DFT results

(010)-oriented W$_{2}$MoSi$_{6}$ surface (space group Fmmm), 7.9 Å thick film | PBEsol | work function Φ: 4.51 eV
(010)-oriented orthorhombic iron tetraboride surface, 7.9 Å thick film | LDA (remark: doubtful) | work function Φ: 6.00 eV
(001)-oriented Ni$_{3}$Sn$_{2}$Bi$_{2}$ surface (space group C2/m), 5.2 Å thick film | r2SCAN | work function Φ: 4.22 eV
(001)-oriented barium cuprate surface (space group Cmcm), 6.0 Å thick film | PBEsol | work function Φ: 3.12 eV
SnGeS2Se2, Ga substituting for Ge in a sheet, 25% Ga | PBEsol (remark: doubtful) | work function Φ: 6.07 eV
AgCu2 (space group P-3m1), (10-10) surface, 11.7 Å film | r2SCAN | work function Φ: 4.45 eV
NiGe, (100) film, about 8 Å thick, with Al for the outermost Ge | optB86b-vdW | work function Φ: 4.35 eV
(111)-oriented silver surface (space group Fm$\bar{3}$m), 9.6 Å thick film | r2SCAN | work function Φ: 4.44 eV; vs experimental value: work function 4.42 eV (single crystal, (111) face)
Hf6Ta2TeSSe14, sheet | revPBE | work function Φ: 4.83 eV
(010)-oriented TiIrO$_{4}$ surface (space group Cmmm), 6.5 Å thick film | PBE | work function Φ: 6.06 eV
TiSSe, As-for-S substitution (As$_{S}$) in a sheet, As doping level: 25% | LDA (remark: doubtful) | work function Φ: 6.06 eV
(101)-oriented Cu$_{2}$TlSe$_{2}$ surface (space group I4/mmm), 7.3 Å thick film | r2SCAN | work function Φ: 5.37 eV
NiCuSb2 (space group P-3m1), (11-20) surface, 6.1 Å film | PBEsol | work function Φ: 4.68 eV
(100)-oriented γ-TiCu surface, 9.4 Å thick film | LDA | work function Φ: 3.35 eV
(001)-oriented B20 cobalt monosilicide surface, 8.8 Å thick film | r2SCAN | work function Φ: 4.50 eV; vs experimental value: CoSi (P213): work function 4.87 eV (polycrystal)
(110)-oriented Heusler MnFe$_{2}$Si surface, 7.8 Å thick film | PBEsol (remark: doubtful) | work function Φ: 4.93 eV
titanium disulfide (space group P$\bar{3}$m1), two-dimensional crystal, 4-layer slab | PBE+D3(BJ) | work function Φ: 5.83 eV
TaNb2C3 (space group P-3m1), (10-10) surface, 8.2 Å film | PBEsol | work function Φ: 4.13 eV
Mn$_{2}$AlSb, (100) thin film, thickness: approx. 10 Å, indexing: ordered cell | r2SCAN | work function Φ: 4.29 eV
(100)-oriented Ni$_{2}$GaAs surface (space group Pmn2$_{1}$), 10.4 Å thick film | LDA | work function Φ: 4.95 eV
TiNbCu2 (space group P4mm), (110) surface, 6.6 Å film | PBEsol | work function Φ: 4.47 eV
(11$\bar{2}$0)-oriented V$_{2}$CP MAX phase surface, 7.6 Å thick film | PBEsol | work function Φ: 4.48 eV
SrAg2As2 (space group P4/nmm), (100) surface, 8.8 Å film | revPBE+D3(BJ) | work function Φ: 4.03 eV
(111)-oriented fluorite-type cobalt disilicide surface, 12.3 Å thick film | optB88-vdW | work function Φ: 5.21 eV; vs experimental value: CoSi2 (Fm-3m): work function 4.77 eV (photoemission in ultrahigh vacuum)